## PtTe [P6₃/mmc], compare: structure
DFT (LDA) results
LDA equilibrium volume: 21.01 Å3/atom
LDA-calculated formation enthalpy ΔH_f at 0 K: -0.205 eV atom⁻¹
experiment: volume = 19.93 Å³/atom (diffraction)

## As₂Te₂S [R-3m]
rev-vdW-DF2 results
magnetic moment: 0.0 μ_B/atom

## Lu₂Ba₂Se₅ [Cmc2₁]
DFT (r2SCAN) results
cell volume per atom: 30 Å3/atom

## Ca7HgO8 [Fm-3m], (100) surface
DFT (r2SCAN) results
surface energy: 0.8 J m⁻²